Simulation summary

r2SCAN meta-GGA run on AlF₄Tl [P4/mmm] finished: magnetic moment per atom = 0.00 μB/atom
r2SCAN+rVV10 run on Mg₂Zr₃ (0001) surface [P-3m1] finished: work function = 4.20 eV
r2SCAN meta-GGA run on Si supercell with 3 Si removed and 1 B and 1 H inserted (structure 109115) finished: total energy change from the initial state = -0.48 eV
HSE06+D3 run on Al₂CdSe₄ [I-42m] finished: magnetic moment per atom = 0.00 μB/atom
r2SCAN+rVV10 run on BaCuSb [P6₃/mmc] finished: theoretical density = 6.22 g/cm^3, decomposition energy (negative if stable) = -22 meV/atom, cohesive energy Ec = 3.89 eV per atom, Fermi-level density of states = 0.06 per eV per atom
r2SCAN+rVV10 run on O₆Pb₂TeZn [Fm-3m] finished: formation energy = -1.36 eV per atom
r2SCAN+D4 run on α-INTi [Pmmn] finished: V/N = 21.1 Å³/atom; vs measured: volume 20.68 Å³/atom (diffraction)
learned potential, on a structure that it relaxed and DFT didn't run on PdAsSe [P213], (100) surface finished: ΔE_ads of O* (MLFF energy, MLFF-optimised geometry) = 1.52 eV, adsorption energy E_ads of OOH (structure optimized and energy computed with a machine-learning interatomic potential) = 3.76 eV, ΔE_O* − ΔE_OOH* (ML potential, structure optimized with the same potential) = -2.24 eV
r2SCAN meta-GGA run on CaLi₆N₄Th [P2/m] finished: theoretical density = 4.85 g/cm^3, decomposition energy (negative if stable) = 50 meV/atom, cohesive energy Ec = 3.85 eV per atom
HSE06, with the vacuum from r2SCAN+rVV10 run on BiBrCdO₂ (100) surface [I4mm], against: water finished: IP_HSE06 = 5.79 eV, electron affinity χ calculated with HSE06 = 3.10 eV
r2SCAN meta-GGA run on Al₂Cs₄O₅ [P-3m1] finished: formation energy = -2.31 eV per atom
r2SCAN meta-GGA run on Li₂SbZn [Fm-3m] finished: magnetic moment per atom = 0.00 μB/atom